Calculated properties

Task: estimate the DFT (PBE) result for In substituting for Li in LiB4Ge (Pmmm) (1 in 4).
Answer: density of states within about 0.4 eV of the Fermi energy 0.246 states/eV per atom

Task: estimate the PET-OMat-S (machine-learned potential) result for the (100) Ge$_2$NiPd surface (#31) (5.4 Å thick).
Answer: surface energy per unit area 1.04 J/m2

Q: What does PBE+rVV10L give for the (110) surface of IrCuAl2 (Cmme) (8.7 Å film)?
A: The density of states within about 0.2 eV of the Fermi energy is 0.388 states/eV per atom.

Q: What does PW91 give for the (111) surface of CaCl2 (Fm-3m) (15.3 Å film) (remark: doubtful: it includes the strain energy of another functional's geometry)?
A: The surface energy per unit area is 0.14 J/m2.

Task: estimate the DFT (PBE) result for As$_2$Ga$_2$In$_3$P$_3$ (#160).
Answer: calculated energy separation between the highest filled and lowest empty states 0.185 eV

Q: What does PET-OMat-S (machine-learned potential) give for the (001) CrB-type SiYb surface (7.7 Å thick)?
A: The surface energy per unit area is 1.24 J/m2.

Task: estimate the DFT-LDA result for the (001) HfO$_4$Zr surface (#14) (10.8 Å thick).
Answer: electron affinity 3.45 eV

Q: What does DFT (PBEsol) give for the (001) ClNaO$_3$ surface (#11) (12.4 Å thick)?
A: The surface energy per unit area is 0.10 J/m2.

Q: What does WC give for Ru2CoCuAl8 (P4/mmm)?
A: The density of states within about 0.4 eV of the Fermi energy is 0.386 states/eV per atom.

Q: What does r2SCAN meta-GGA give for the (100) surface of SnHfO4 (Cmmm) (10.2 Å film)?
A: The calculated direct band gap is 1.780 eV.

Q: What does DFT (PBEsol) give for neutral antisite niobium on the phosphorus sublattice (Nb$_{P}$) (next to 2 Nb and 4 Ta) in NbP$_2$Ta (#44) (36-atom cell, μ$_i$ = μ$_i$(pure element)) (remark: doubtful: it includes the strain energy of another functional's geometry)?
A: The E$_{form}$ is 4.94 eV.

Task: estimate the DFT (PBE) result for the (100) GeO$_4$Si surface (#65) (12.3 Å thick).
Answer: surface energy per unit area 0.99 J/m2

Task: estimate the PET-MAD-S 1.6 (machine-learned potential) result for a neutral vacancy on the bismuth sublattice (V$_{Bi}$) in BiRbTe$_2$ (#194) (32-atom cell, μ$_i$ = μ$_i$(pure element)).
Answer: E$_{form}$ 3.33 eV

Task: estimate the DFT (PBEsol) result for Cu$_2$Te$_2$Tl (#139).
Answer: ΔH$_f$ -0.12 eV atom⁻¹
In the lab, it shows a formation enthalpy of -92 kJ/mol (298 K, EMF).

Q: What does DFT (PBEsol) give for the (11-20) surface of Ga2InSb3 (P3m1) (6.6 Å film)?
A: The electron affinity is 4.61 eV.

Task: estimate the DFT (PBEsol) result for the (111) surface of fluorite-type SrCl2 (Fm-3m) (12.0 Å film).
Answer: slab thickness between the outermost nuclei 10.15 Å

Task: estimate the HSE06 hybrid DFT result for a neutral Sc-on-Y antisite (site 2 of 2) in Y2ScAlO6 (R3) (40-atom cell).
Answer: calculated largest eigenvalue gap in the neighborhood of the Fermi level 6.215 eV and calculated energy separation between the highest filled and lowest empty states 6.215 eV

Q: What does HSE06@PBE give for the (001) surface of LiAlO2 (P41212) (6.3 Å film)?
A: The VBM depth below vacuum is 7.67 eV.

Q: What does DFT-LDA give for the (110) Co surface (#225) (6.2 Å thick) (remark: doubtful: it includes the strain energy of another functional's geometry)?
A: The surface energy per unit area is 3.07 J/m2.
In experiments on Co (Fm-3m), the mean surface energy is 2.282 J/m² (high temperature, near melting point).

Task: estimate the DFT (PBE) result for neutral antisite sodium on the lead sublattice (Na$_{Pb}$) in HgLi$_4$Na$_2$Pb (#123) (32-atom cell, μ$_i$ = μ$_i$(pure element)) (remark: doubtful: it includes the strain energy of another functional's geometry).
Answer: E$_{form}$ 1.47 eV

Q: What does DFT (PBEsol) give for Al$_2$In$_3$N$_6$Sc (#12)?
A: The minimum distance between any two atoms is 2.100 Å.

Q: What does DFT (PBE) give for NbHfO₄(0 0 1) surface (P2₁/c) (10.6 Å thick film)?
A: The surface energy per unit area is 1.11 J/m2.

Q: What does PET-OMat-S (machine-learned potential) give for the (100) surface of Ti4CS (I-4m2) (8.9 Å film)?
A: The surface energy per unit area is 1.04 J/m2.

Task: estimate the HSE06@PBE result for a 2D slab of 1T-Se$_2$Sn (5-layer).
Answer: calculated E$_{gap}$ 1.10 eV
In experiments on bulk Se2Sn (P-3m1), the band gap is 1.03 eV.

Task: estimate the PET-MAD-S 1.6 (machine-learned potential) result for a neutral nitrogen interstitial defect (N$_{i}$) in hcp Cu (#194) (referenced to the elemental phases, 36 atoms per supercell, biaxial ε$_∥$ = +2% in (0001)).
Answer: E$_{form}$ 1.63 eV

Task: estimate the DFT-LDA result for AgC$_2$KMo$_2$ (#187).
Answer: density of states within about 0.4 eV of the Fermi energy 0.697 states/eV per atom

Task: estimate the DFT (PBEsol) result for the (010) GeN$_2$Sn surface (#46) (11.5 Å thick).
Answer: surface energy per unit area 1.20 J/m2

Q: What does PET-OMat-S (machine-learned potential) give for the (100) Al$_2$Cl$_3$Ga$_2$P$_3$ surface (#5) (15.4 Å thick)?
A: The surface energy per unit area is 0.39 J/m2.

Task: estimate the PET-OMat-S (machine-learned potential) result for Pb4Sn4S4TeSe3 (R3m).
Answer: Θ$_D$ (elastic) 173.0 K

Q: What does r2SCAN meta-GGA give for a neutral Si vacancy (site 1 of 2) in Si2SnGeO8 (Cmm2) (24-atom cell)?
A: The net spin magnetisation per cell is 3.998 μ_B and the largest atomic spin magnetic moment is 0.581 μ_B.

Task: estimate the SCAN result for a neutral single vacancy (V$_{Se}$) in Se (#152) (27-site supercell).
Answer: calculated largest eigenvalue gap in the neighborhood of the Fermi level 0.278 eV and calculated energy separation between the highest filled and lowest empty states 0.000 eV
Experimentally, undoped Se (hexagonal, P3121) has a band gap of 1.74 eV (300 K).

Task: estimate the DFT-LDA result for the (110) B1 CaTe surface (15.6 Å thick).
Answer: electron affinity 2.86 eV
Experimentally, CaTe (Fm-3m) has an electron affinity of 3.53 eV (temperature dependence of conductivity and thermionic emission).